Q: What does r2SCAN meta-GGA give for TaNb₂₉O₃₁ (space group P4, No. 75)?
A: The volume is 12.4 Å^3/atom.

Q: What does r2SCAN meta-GGA give for Pd₂IrTe₃ (space group Pnma, No. 62)?
A: The volume is 21.4 Å^3/atom.

Q: What does r2SCANh give for Hf2N2Po (space group P42/nmc)?
A: The volume is 19.7 Å^3/atom.

Q: What does r2SCAN meta-GGA give for Ti₃C₂As (space group P3̄m1, No. 164)?
A: The volume is 12.3 Å^3/atom.

Task: estimate the HSE06+D3 result for LaPSe₄ (space group P2₁/m, No. 11).
Answer: volume 26.8 Å^3/atom

Q: What does r2SCAN+rVV10 give for Mg₈SbTe₆I (space group Pmn2₁, No. 31)?
A: The volume is 33.9 Å^3/atom.

Task: estimate the r2SCAN meta-GGA result for CsNa₂ (space group Fd3̄m, No. 227).
Answer: volume 59.2 Å^3/atom

Q: What does r2SCAN meta-GGA give for L21 Co₂ZrAl?
A: The volume is 14.1 Å^3/atom.

Task: estimate the r2SCAN meta-GGA result for indium oxide (In₂O₃) (space group R3̄, No. 148).
Answer: volume 13.2 Å^3/atom
Measurements on In2O3 (R-3c) find a volume of 12.61 Å³/atom (diffraction).

Q: What does r2SCAN meta-GGA give for Ti₂FeHg (space group P4/nmm, No. 129)?
A: The volume is 16.3 Å^3/atom.

Task: estimate the r2SCAN+rVV10 result for Bi2O3 (space group P21/m).
Answer: volume 18.7 Å^3/atom
In experiments on Bi2O3 (P-421c), the volume is 16.88 Å³/atom (diffraction).

Task: estimate the r2SCAN+U result for V₉O₂₃ (space group Pmmn, No. 59).
Answer: volume 15.3 Å^3/atom

Q: What does DFT (PBEsol) give for RaRhAl4 (space group Pmma)?
A: The volume is 21.8 Å^3/atom.

Q: What does r2SCAN meta-GGA give for NaSr₃Hf₂Ta₃N₁₀ (space group P1, No. 1)?
A: The volume is 14.0 Å^3/atom.

Q: What does r2SCAN meta-GGA give for K6Li4Ba5Mg5H30 (space group R3m)?
A: The volume is 13.9 Å^3/atom.

Task: estimate the r2SCAN+rVV10 result for Cs2NaGdH4F2 (space group I4/mmm).
Answer: volume 19.0 Å^3/atom